Calculated properties

crystal & symmetry & system & theory & remark & result & experiment \\
\hline
BiIn3(BO3)4 & R-3c & - & r2SCAN & - & V/N 11.1 Å^3/atom & - \\
Cd4AuAl(BF4)4F12 & P-1 & - & DD-RSH-CAM & - & calculated Eg (DD-RSH-CAM) 6.89 eV & - \\
L12 Ni3Al & - & - & r2SCAN & - & shear elastic modulus 102 GPa; elastic modulus 261 GPa & shear modulus = 77 GPa (γ', polycrystalline average), Young's modulus = 201 GPa (γ', polycrystalline average) \\
Gd2Mo3O12 & P213 & - & r2SCAN & the magnetic order is undecided & net magnetization 0.00 μB/atom & - \\
PrPd2Ga2 & P4/nmm & - & r2SCAN & - & shear elastic modulus 18 GPa; elastic modulus 52 GPa & - \\
Ti2Rh3Ga & C2/m & - & PBEsol & - & shear elastic modulus 76 GPa; elastic modulus 205 GPa & - \\
ZrGeTe & P4/nmm & - & r2SCAN+rVV10 & - & ΔEf -0.92 eV atom⁻¹ & - \\
Co3Au6Ge5 & P-31m & - & r2SCAN & - & ΔEf 0.07 eV atom⁻¹ & - \\
CsBH4 & F-43m & - & r2SCAN+rVV10 & - & net magnetization 0.00 μB/atom & - \\
2H-NbS2 & - & scheme: MBD-FI, parts: layers & HSE06 without dispersion (on r2SCAN+rVV10's structures) & - & HSE06 interlayer binding energy without van der Waals correction -2.7 meV/Å^2 & - \\
Mg3VS4 & P-3m1 & neutral vanadium vacancy defect, V-rich & r2SCAN+rVV10 & - & formation energy E_f 1.24 eV & - \\
CsAsSeS5 & Pmn21 & - & r2SCAN+rVV10 & - & V/N 29.4 Å^3/atom & - \\
BiFeO2(O2) & P2/c & - & r2SCAN+U & - & net magnetization 0.00 μB/atom & - \\
Sc2Hf5Nb3C10 & R-3m & pH: 7 & a Pourbaix diagram (r2SCAN, with tabulated energies of ions and oxides) & - & thermodynamic driving force for aqueous decomposition at pH 7 and a potential of 1.23 V 6.47 eV atom⁻¹; fraction of atoms, not counting oxygen and hydrogen, that pass into solution or the gas phase at pH 7 and a potential of 1.23 V 50 %; volume ratio of oxygen-containing solid products to the parent phase at pH 7 and 1.23 V 1.5 & - \\
Ra2Hf6N9 & P-1 & - & r2SCAN & - & mass density 10.59 g/cm^3; decomposition energy (negative if stable) -13 meV/atom; cohesion energy 6.65 eV atom⁻¹; D(EF) 0.21 per eV per atom & - \\
MgTi2O3 & R-3m & - & r2SCAN & - & net magnetization 0.00 μB/atom & - \\